First-principles data

SCAN predicts that double perovskite Ba2FeMoO6 in Fm-3m has a net moment of 0.40 μB/atom. Measurements on Ba2FeMoO6 (Fm-3m) find a saturation moment per atom of 0.372 μB (polycrystal, 10 K, SQUID magnetometry).
PBEsol gives Ba2TiVO6 in P4/mmm a net moment of 0.07 μB/atom.
PBE+U predicts that K3CoV2O8 in C2/m has a net moment of 0.29 μB/atom.
LDA gives CoFe in Cm (+2.4% uniaxial strain along [100], other dimensions held) a net moment of 2.22 μB/atom. In experiments on unstrained CoFe (Pm-3m), the saturation moment per atom is 2.5 μB (0 K).
PBEsol predicts that Co3Fe4Ni in P4/mmm, tetragonal (+1.12% shear deformation between [100] and [001]) has a net moment of 2.13 μB/atom.
PBE gives manganese disulfide in Pnnm, orthorhombic (-0.75% [100] uniaxial strain) a net moment of 0.00 μB/atom.
HSE06 gives MoTe4Ti in P4/mmm, tetragonal (-0.75% (001) biaxial strain) a net moment of 0.51 μB/atom.
PBE gives CoNiPdPt in Cmmm, orthorhombic (+1% [001] uniaxial strain) a net moment of 0.80 μB/atom.